Within hybrid DFT (HSE06), a vanadium atom occupying a tantalum lattice site (site 1 of 2) in TaCuO3 (C2/m) (with 12.5% vanadium) is found to have a theoretical max. energy gap near EF of 1.941 eV and a theoretical highest occupied to lowest unoccupied eigenvalue gap of 1.941 eV. When undoped TaCuO3 (R-3c) is measured, the band gap is 2.23 eV (powder, diffuse reflectance).
A silicon atom occupying a gallium lattice site (site 3 of 3) in AlGa3P2As2 (Pm) (with 16.7% silicon) was studied in hybrid DFT (HSE06), where its theoretical max. energy gap near EF equals 1.614 eV and its theoretical highest occupied to lowest unoccupied eigenvalue gap equals 0.000 eV.
Hg substituting for Tl in Tl3CO3F (P63/m) (1 in 12) was studied in DD-r2SCANH, where its theoretical max. energy gap near EF equals 2.356 eV and its theoretical highest occupied to lowest unoccupied eigenvalue gap equals 0.000 eV.
Within vdW-DF2, a cobalt atom occupying an aluminum lattice site in CNAS (Ca3Al3Si2NbO14) (1-in-6 replacement) (remark: doubtful) is found to have a theoretical max. energy gap near EF of 1.081 eV.